BAlNP (R3m) ((0001)-plane biaxial strain: +2%) was studied in DFT (PBEsol), where its a-axis lattice constant equals 3.222 Å, its cell length c equals 15.80 Å, its mass density equals 2.904 g cm⁻³, its mean nearest-neighbour distance equals 1.780 Å, its shortest center-to-vertex distance in the N coordination polyhedron equals 1.590 Å and its longest N–X distance (X = first-shell neighbor) equals 1.590 Å.
SiGe (Imm2) ((100)-plane biaxial strain: -0.75%) was studied in DFT (PBEsol), where its a-axis lattice constant equals 3.954 Å, its unit-cell parameter b equals 11.69 Å, its cell length c equals 5.507 Å, its mass density equals 3.944 g cm⁻³, its mean nearest-neighbour distance equals 2.367 Å and its shortest center-to-vertex distance in the Ge coordination polyhedron equals 2.393 Å.
Within DFT (PBEsol), PtCu4Co3 (P3m1) ((0001)-plane biaxial strain: +0.8%) is found to have an a-axis lattice constant of 2.574 Å, a cell length c of 16.46 Å, a mass density of 11.01 g cm⁻³, a mean nearest-neighbour distance of 2.483 Å, a shortest center-to-vertex distance in the Co coordination polyhedron of 2.377 Å and a longest Co–X distance (X = first-shell neighbor) of 2.574 Å.
Within DFT (PBEsol), Mo2WHf2C5 (R-3m) ((0001)-plane biaxial strain: -2%) is found to have an a-axis lattice constant of 3.089 Å, a cell length c of 38.88 Å, a mass density of 12.29 g cm⁻³, a mean nearest-neighbour distance of 2.184 Å, a shortest center-to-vertex distance in the C coordination polyhedron of 2.158 Å and a longest C–X distance (X = first-shell neighbor) of 2.262 Å.
Within DFT (PBE), Ge2SiN4 (R3m) ((0001)-plane biaxial strain: -0.75%) is found to have an a-axis lattice constant of 5.714 Å, a cell length c of 14.11 Å, a mass density of 5.727 g cm⁻³, a mean nearest-neighbour distance of 1.873 Å, a shortest center-to-vertex distance in the Si coordination polyhedron of 1.803 Å and a longest Si–X distance (X = first-shell neighbor) of 1.946 Å.
Within PBE+D3(BJ), Ga4SeS3 (P3m1) (+1.2% uniaxial strain along [1-100]) is found to have an a-axis lattice constant of 3.680 Å, a cell length c of 15.54 Å, a mass density of 4.169 g cm⁻³, a mean nearest-neighbour distance of 2.389 Å, a shortest center-to-vertex distance in the Se coordination polyhedron of 2.450 Å and a longest Se–X distance (X = first-shell neighbor) of 2.455 Å.
Within DFT (PBE), a sheet of BiTaSe4 (-1% uniaxial strain in its plane, at right angles to a shortest lattice vector) is found to have an a-axis lattice constant of 3.652 Å, a unit-cell parameter b of 6.802 Å, a mean nearest-neighbour distance of 2.639 Å, a thickness t measured between outermost atomic centres of 3.479 Å, a shortest center-to-vertex distance in the Ta coordination polyhedron of 2.508 Å and a longest Ta–X distance (X = first-shell neighbor) of 2.674 Å.
Within DFT (PBEsol), SRO (Imma) is found to have an a-axis lattice constant of 5.487 Å, a unit-cell parameter b of 7.777 Å, a cell length c of 5.588 Å, a mass density of 6.593 g cm⁻³, a mean nearest-neighbour distance of 2.073 Å and a min. NN distance for Ru of 1.979 Å. Experiment gives SrRuO3 (orthorhombic, Pnma) a density of 6.484 g/cm³.
CrTaS4 (P-6m2) (at 0.5 GPa) was studied in rev-vdW-DF2, where its a-axis lattice constant equals 3.187 Å, its cell length c equals 11.95 Å, its mass density equals 5.707 g cm⁻³ and its mean nearest-neighbour distance equals 2.387 Å.
Within DFT (PBE), baddeleyite-type hafnium oxide ((001)-plane biaxial strain: -2%) is found to have an a-axis lattice constant of 5.061 Å, a unit-cell parameter b of 5.104 Å, a cell length c of 5.437 Å, a mass density of 10.07 g cm⁻³, a mean nearest-neighbour distance of 2.059 Å and a shortest center-to-vertex distance in the O coordination polyhedron of 2.023 Å. Measurements on HfO2 (P21/c) find a = 5.116, b = 5.172, c = 5.295 Å (on the paper's own axes). Measurements on unstrained HfO2 (monoclinic, baddeleyite type, P21/c) find a density of 10.108 g/cm³ (298 K, X-ray density).
rocksalt tin arsenide (at 2 GPa) was studied in DFT (PBEsol), where its a-axis lattice constant equals 5.667 Å, its mass density equals 7.068 g cm⁻³, its mean nearest-neighbour distance equals 2.833 Å, its shortest center-to-vertex distance in the Sn coordination polyhedron equals 2.833 Å, its longest Sn–X distance (X = first-shell neighbor) equals 2.833 Å and its change in cell volume equals -2.541 %. In experiments on SnAs (rock salt, Fm-3m) at ambient pressure, a = 5.725 Å.
Al2GaN3 (Cm) was studied in DFT (PBEsol), where its a-axis lattice constant equals 11.48 Å, its unit-cell parameter b equals 3.136 Å, its cell length c equals 7.419 Å, its mass density equals 4.261 g cm⁻³, its mean nearest-neighbour distance equals 1.899 Å and its cell angle beta (conventional cell) equals 104.8 °.
HfZr3O8 (C222) (+1.5% biaxial strain in the (001) plane) was studied in DFT (PBE), where its a-axis lattice constant equals 5.782 Å, its unit-cell parameter b equals 10.89 Å, its cell length c equals 5.590 Å, its mass density equals 5.473 g cm⁻³, its mean nearest-neighbour distance equals 2.082 Å and its shortest center-to-vertex distance in the Hf coordination polyhedron equals 2.078 Å.
FeCdSr2O4 (I4/mmm) was studied in DFT (PBEsol), where its a-axis lattice constant equals 5.807 Å, its cell length c equals 6.698 Å, its mass density equals 5.991 g cm⁻³, its mean nearest-neighbour distance equals 2.114 Å, its shortest center-to-vertex distance in the Cd coordination polyhedron equals 2.233 Å and its longest Cd–X distance (X = first-shell neighbor) equals 2.233 Å.
zirconium nitride (P63/mmc) ((0001)-plane biaxial strain: +1.6%) was studied in DFT (PBEsol), where its a-axis lattice constant equals 3.216 Å, its cell length c equals 5.403 Å, its mass density equals 7.222 g cm⁻³, its mean nearest-neighbour distance equals 2.296 Å, its shortest center-to-vertex distance in the Zr coordination polyhedron equals 2.296 Å and its longest Zr–X distance (X = first-shell neighbor) equals 2.296 Å. In the lab, unstrained ZrN (fcc, Fm-3m) shows a density of 7.09 g/cm³.
MnP-type PdSi (Pnma) was studied in DFT (PBEsol), where its a-axis lattice constant equals 5.544 Å, its unit-cell parameter b equals 3.447 Å, its cell length c equals 6.087 Å, its mass density equals 7.680 g cm⁻³, its mean nearest-neighbour distance equals 2.431 Å and its shortest center-to-vertex distance in the Pd coordination polyhedron equals 2.431 Å. Experiment gives it a = 5.65, b = 3.4, c = 6.15 Å (powder, X-ray diffraction, on the paper's own axes) and a density of 7.693 g/cm³ (MnP type, X-ray density).
CuBaTeF (P4/nmm) was studied in DFT (PBEsol), where its a-axis lattice constant equals 4.363 Å, its cell length c equals 9.262 Å, its mass density equals 6.547 g cm⁻³ and its mean nearest-neighbour distance equals 2.637 Å. In the lab, it shows a = 4.43, c = 9.371 Å (cell quoted from ICSD entry 245624).
Within DFT (r2SCAN), Sn2Cu3Ag3 (Pmm2) ((001)-plane biaxial strain: +2%) is found to have an a-axis lattice constant of 4.602 Å, a unit-cell parameter b of 6.006 Å, a cell length c of 4.883 Å, a mass density of 9.246 g cm⁻³, a mean nearest-neighbour distance of 2.763 Å and a shortest center-to-vertex distance in the Sn coordination polyhedron of 2.785 Å.
Zn2Mg3O5 (I4/mmm) was studied in DFT (PBEsol), where its a-axis lattice constant equals 2.997 Å, its cell length c equals 21.17 Å, its mass density equals 4.956 g cm⁻³ and its mean nearest-neighbour distance equals 2.105 Å.
Within DFT (PBEsol), Co3Cu3Sn2 (Pmm2) (-2.4% uniaxial strain along [100]) is found to have an a-axis lattice constant of 4.138 Å, a unit-cell parameter b of 5.349 Å, a cell length c of 4.643 Å, a mass density of 9.775 g cm⁻³, a mean nearest-neighbour distance of 2.532 Å and a shortest center-to-vertex distance in the Cu coordination polyhedron of 2.471 Å.
Pd2SeS3 (Pc) ((001)-plane biaxial strain: +0.8%) was studied in rev-vdW-DF2, where its a-axis lattice constant equals 7.434 Å, its unit-cell parameter b equals 5.639 Å, its cell length c equals 5.671 Å, its mass density equals 5.421 g cm⁻³, its mean nearest-neighbour distance equals 2.241 Å and its shortest center-to-vertex distance in the S coordination polyhedron equals 2.103 Å.
Within DFT (PBEsol), AlAg2Co (P3m1) (under uniaxial strain of +0.75% in the [11-20] direction) is found to have an a-axis lattice constant of 2.800 Å, a cell length c of 8.559 Å, a mass density of 8.574 g cm⁻³, a mean nearest-neighbour distance of 2.563 Å, a shortest center-to-vertex distance in the Al coordination polyhedron of 2.404 Å and a longest Al–X distance (X = first-shell neighbor) of 2.407 Å.
greenockite (cadmium sulfide) was studied in DFT (PBE), where its a-axis lattice constant equals 4.200 Å, its cell length c equals 6.836 Å, its mass density equals 4.594 g cm⁻³, its mean nearest-neighbour distance equals 2.568 Å, its shortest center-to-vertex distance in the Cd coordination polyhedron equals 2.568 Å and its longest Cd–X distance (X = first-shell neighbor) equals 2.574 Å. Experimentally, it has a = 4.14, c = 6.75 Å (wurtzite) and a density of 4.8 g/cm³ (hexagonal).
Within DFT (PBE), LaYAl2O6 (I-42m) is found to have an a-axis lattice constant of 5.317 Å, a cell length c of 7.601 Å, a mass density of 5.838 g cm⁻³ and a mean nearest-neighbour distance of 2.012 Å.
NiFeO2 (P4/mmm) ((001)-plane biaxial strain: -1.5%) was studied in DFT (PBE), where its a-axis lattice constant equals 3.004 Å, its cell length c equals 4.303 Å, its mass density equals 6.267 g cm⁻³, its mean nearest-neighbour distance equals 2.124 Å, its shortest center-to-vertex distance in the Fe coordination polyhedron equals 2.124 Å and its longest Fe–X distance (X = first-shell neighbor) equals 2.151 Å.
SnPbSbCl (Amm2) was studied in DFT (PBEsol), where its a-axis lattice constant equals 3.479 Å, its unit-cell parameter b equals 4.779 Å, its cell length c equals 14.05 Å, its mass density equals 6.866 g cm⁻³ and its mean nearest-neighbour distance equals 2.993 Å.
Sn5SiGe6 (P31m) was studied in DFT (r2SCAN), where its a-axis lattice constant equals 7.352 Å, its cell length c equals 7.003 Å, its mass density equals 5.356 g cm⁻³, its mean nearest-neighbour distance equals 2.544 Å, its shortest center-to-vertex distance in the Ge coordination polyhedron equals 2.422 Å and its longest Ge–X distance (X = first-shell neighbor) equals 2.678 Å.
scheelite strontium tungstate (I41/a) (at 4 GPa) was studied in DFT (PBE), where its a-axis lattice constant equals 5.401 Å, its cell length c equals 11.84 Å, its mass density equals 6.449 g cm⁻³, its mean nearest-neighbour distance equals 1.921 Å, its shortest center-to-vertex distance in the W coordination polyhedron equals 1.794 Å and its longest W–X distance (X = first-shell neighbor) equals 1.794 Å. In experiments on SrWO4 (scheelite, I41/a) at ambient pressure, the density is 6.35 g/cm³ (calculated from X-ray cell). In experiments on SrWO4 (tetragonal, I41/a) at ambient pressure, a = 5.411, c = 11.924 Å.
Within PBE+U, CrCuF4 (I41md) is found to have an a-axis lattice constant of 6.688 Å and a cell length c of 6.730 Å.
Within DFT (PBEsol), Hf3TiN4 (Pm-3m) (+2.4% uniaxial strain along [111]) is found to have an a-axis lattice constant of 4.451 Å, a mass density of 12.05 g cm⁻³, a mean nearest-neighbour distance of 2.226 Å, a shortest center-to-vertex distance in the Hf coordination polyhedron of 2.226 Å, a longest Hf–X distance (X = first-shell neighbor) of 2.226 Å and an average strain perpendicular to the loading direction of -0.694 %.
NbTaN2 (Cm) (under uniaxial strain of +2.4% in the [001] direction) was studied in DFT (LDA), where its a-axis lattice constant equals 10.32 Å, its unit-cell parameter b equals 5.732 Å, its cell length c equals 5.289 Å, its mass density equals 11.19 g cm⁻³, its mean nearest-neighbour distance equals 2.077 Å and its shortest center-to-vertex distance in the Nb coordination polyhedron equals 2.038 Å.
Ga3PAs2 (Pmm2) ((100)-plane biaxial strain: +2%) was studied in DFT (PBEsol), where its a-axis lattice constant equals 3.914 Å, its unit-cell parameter b equals 12.09 Å, its cell length c equals 5.681 Å, its mass density equals 4.817 g cm⁻³, its mean nearest-neighbour distance equals 2.419 Å and its shortest center-to-vertex distance in the P coordination polyhedron equals 2.393 Å.